1. AlNaGeSe4 in I-4: PET-OMAD-S (machine-learned potential) volume 26.6 Å³ per atom
2. orthorhombic tridymite (silicon(IV) oxide) in C2221, uniaxial strain ε = -2% along [100]: non-SCC DFTB (tight binding) volume 13.5 Å³ per atom; vs expt.: unstrained SiO2 (C2221): volume 15.08 Å³/atom (diffraction)